According to revPBE, tetragonal Sb$_2$TaOsO$_8$ [I$\bar{4}$, No. 82] has a net spin moment of 0.05 Bohr magnetons per atom.
According to PET-OMat-S (machine-learned potential), trigonal Sn$_2$Si$_4$CGe$_5$ [P3m1, No. 156] (remark: without LO-TO splitting) has a highest-frequency Γ mode without LO–TO splitting of 526 cm⁻¹.
At the rigid-ion Morse (force field) level, ZnGe2O5 [Cmcm] shows a lowest ω$_{opt}$(Γ) (< 0 if imaginary) of 94.79 cm⁻¹.
According to LDA (VWN), cubic AgCuPdSn [F$\bar{4}$3m, No. 216] has a N(E) within ~0.2 eV of E$_F$ of 0.325 states/eV per atom and a Fermi-surface average of v$_F$ of 10.20 10⁵ m/s.
At the r2SCAN level, WMoN2 [Cc] (+0.5% biaxial strain in the (010) plane) shows a N(E) within ~0.4 eV of E$_F$ of 0.318 states/eV per atom, an elastic strain energy of 1.065 meV atom⁻¹ and a half-trace of the in-plane stress tensor (compression negative) of 3.539 GPa.
According to GFN1-xTB (tight binding), wurtzite GaP [P63mc] has a bulk modulus B of 69 GPa. As measured, GaP (zinc blende, F-43m) has a bulk modulus of 87.5 GPa (single crystal, single-crystal XRD in diamond anvil cell).
According to PBE, rhombohedral La$_2$PbHfO$_6$ [R$\bar{3}$, No. 148] (4 GPa) has a calculated band gap of 2.32 eV.
At the PBE level, PbTiO3 [Amm2] (-1% biaxial strain in the (100) plane) shows a volume of 12.9 Å³ per atom. Measurements on unstrained PbTiO3 (P4mm) find a volume of 12.68 Å³/atom (298 K, diffraction).
At the PBEsol level, monoclinic YSc$_2$N$_3$ [C2/m, No. 12] shows an E$_f$ of -1.98 eV/atom.
At the MS2 level, NbTaGe2 [Pmm2] shows a N(E) within ~0.2 eV of E$_F$ of 0.367 states/eV per atom and a Fermi-surface average of v$_F$ of 6.473 10⁵ m/s.
According to r²SCAN+rVV10, rhombohedral zinc silicon nitride (ZnSiN$_2$) [R3m, No. 160] (+3% equibiaxial strain in (10$\bar{1}$0), other strain components zero) has an elastic strain energy of 24.88 meV atom⁻¹ and a half-trace of the in-plane stress tensor (compression negative) of 11.77 GPa.
According to MACE-MPA-0 (machine-learned potential), Co5AgCu2 [Pm] (+1.6% biaxial strain in the (100) plane, other dimensions held) has an elastic strain energy of 6.582 meV atom⁻¹ and a half-trace of the in-plane stress tensor (compression negative) of 5.196 GPa.
According to PBEsol, rhombohedral ordered BiTe$_{0.25}$Se$_{0.75}$ [R$\bar{3}$m, No. 166] (under biaxial strain of +2% in the (0001) plane) has a lattice strain perpendicular to the (0001) planes of -3.280 %.
According to RPBE, CaNi2As2 [I4/mmm] has a N(E) within ~0.2 eV of E$_F$ of 0.487 states/eV per atom.
According to PBEsol, CoCuO8Rh4 [F-43m, No. 216] ([001] axis strained uniaxially by -2.25%) has a volume of 10.7 Å³ per atom.
At the r2SCAN level, orthorhombic SrVB$_3$O$_7$ [Cmme, No. 67] shows a maximum spin magnetic moment on a single atom of 1.860 Bohr magnetons.
According to PBE, tetragonal FeNiO$_2$ [P4/mmm, No. 123] (remark: doubtful) has a N(E) within ~0.4 eV of E$_F$ of 0.904 states/eV per atom and an electron spin polarization in an energy window around E$_F$ of -74.02 %.
According to LDA, monoclinic Cd$_4$HgZnS$_6$ [Cm, No. 8] (4 GPa) has a volume of 22.2 Å³ per atom.
At the PBEsol level, Rb5NaSe3 [P-62m] (remark: doubtful: it includes the strain energy of another functional's geometry) shows an E$_f$ of -0.90 eV/atom.
At the PBEsol level, rhombohedral IrCo$_3$ [R$\bar{3}$m, No. 166] shows a N(E) within ~0.2 eV of E$_F$ of 1.340 states/eV per atom, a Fermi-surface average of v$_F$ of 2.850 10⁵ m/s, an electron spin polarization in an energy window around E$_F$ of -37.46 % and a maximum spin magnetic moment on a single atom of 1.814 Bohr magnetons.
At the HSE06 level, rutile titanium dioxide shows a calculated direct gap E$_g$,dir of 3.314 eV. In experiments on it, the smallest direct gap is 3.2 eV (rutile).
At the GFN1-xTB (tight binding) level, tetragonal PbBi$_2$Te$_4$ [I$\bar{4}$m2, No. 119] (remark: without LO-TO splitting) shows a highest-frequency Γ mode without LO–TO splitting of 156 cm⁻¹.
According to PBEsol, open-framework silicon (Si24) [Cmcm, No. 63] (under biaxial strain of -3% in the (100) plane) has a unit-cell parameter a of 3.897 Å, a b-axis length of 10.37 Å, a length of lattice vector c of 12.28 Å, a D$_{calc}$ of 2.256 g/cm³, an average nearest-neighbor distance of 2.288 Å and a shortest center-to-vertex distance in the Si coordination polyhedron of 2.283 Å. Measurements on Si (Cmcm) find a = 3.818, b = 10.692, c = 12.637 Å (powder X-ray diffraction, on the paper's own axes). Measurements on unstrained Si (Si24, Cmcm) find a density of 2.163 g/cm³.
At the PW91 level, monoclinic ordered Ge$_{0.75}$Si$_{0.25}$O$_2$ [P2/m, No. 10] (under biaxial strain of +1.6% in the (010) plane) shows a hole effective mass m$_h$* harmonically averaged over directions of 1.359 mₑ.